DFT results

## LiMnO6Os (C2, no. 5)
r2SCAN shifted to the HSE06 gap results
refractive index at 589 nm (perpendicular to the ab plane): 2.58
refractive index at 589 nm (along a): 2.91
refractive index at 589 nm (along b): 3.19

## Br2PdSe (P-1, no. 2)
r2SCAN+rVV10 results
nearest neighbours (Se–Br): 2.39 Å
nearest neighbours (Pd–Se): 2.41 Å
nearest neighbours (Pd–Br): 2.53 Å

## NbSi2Zr2 (P4/mbm, no. 127)
r2SCAN meta-GGA results
bulk modulus: 159 GPa

## CrInS2 (Cm, no. 8)
r2SCAN meta-GGA results
hole density of states mass: 3.4 m_e
effective density of valence states at 300 K: 1.6e+20 per cm³
distance to the next valence band of its spin: 0.15 eV

## AuHg2InS4 (I-42m, no. 121)
r2SCAN+rVV10 results
absorption of a small sphere in water (400 to 700 nm): 9.5 μm²/μm³
absorption of a small sphere in water (700 to 1350 nm): 3.2 μm²/μm³

## Cd2F9K3Pd (P-3m1, no. 164)
r2SCAN shifted to the HSE06 gap results
onset of direct absorption at 1 per μm: 3.84 eV
computed onset above band gap: 0.17 eV
onset of direct absorption at 10 per μm: 4.10 eV
direct absorption at 589 nm: 0.00 per μm
efficiency of an ideal solar cell 0.5 μm thick by direct absorption: 0.2 %

## Cu9H2O20P4 (P-1, no. 2)
r2SCAN meta-GGA results
energy above hull: 0.0 meV/atom
cohesive energy: 4.62 eV/atom
density: 4.50 g/cm³

## BiEuLi (Pnma, no. 62)
r2SCAN+rVV10 results
shear modulus: 28.8 GPa
Young's modulus: 67.9 GPa
Poisson ratio: 0.18
density: 7.53 g/cm³
hydrostatic bulk modulus: 34.7 GPa
universal anisotropy index: 0.25

## Co3Rh (Pm-3m)
r2SCAN meta-GGA results
energy of formation: 0.00 eV per atom

## LaZn3Al (I4mm)
r2SCAN meta-GGA results
bulk modulus: 76 GPa

## Ag2Ba2F2STe (P4mm, no. 99)
r2SCAN meta-GGA results
volume: 23.1 Å³ per atom

## O3SSr (P2_1/m, no. 11)
r2SCAN meta-GGA results
electrons per atom (filled shells, S 3p): 2.1
band centre from the valence band top (filled shells, S 3p): -5.39 eV
electrons per atom (filled shells, O 2p): 5.0
band centre from the valence band top (filled shells, O 2p): -3.45 eV

## C10H10F3NO7 (P-1, no. 2)
r2SCAN meta-GGA results
r2SCAN gap without the coupling: 5.03 eV

## tetragonal Si3V5
r2SCAN meta-GGA results
mean Bader basin volume (V): 10.6 Å³
mean Bader basin volume (Si): 16.6 Å³

## La3O7Os (Cmcm, no. 63)
r2SCAN meta-GGA results
Neel temperature: 46 K
mean field temperature: 238 K
Curie Weiss temperature: -218 K
measured: Néel temperature 45 K (by magnetisation, on a polycrystal)

## Cu2GeSe3 (Cc, no. 9)
r2SCAN meta-GGA results
bulk over shear modulus: 2.28
longitudinal sound speed: 4.37 km/s
transverse sound speed: 2.30 km/s
mean sound speed: 2.57 km/s
Debye temperature: 275 K
minimum lattice thermal conductivity: 0.64 W/(m K)
measured: Cu2GeSe3 (Imm2): transverse speed of sound 2.41 km/s (298 K, ultrasonic), Debye temperature 168 K; Cu2GeSe3 (high-temperature cubic, F-43m): longitudinal speed of sound 4.02 km/s (polycrystal, ultrasonic)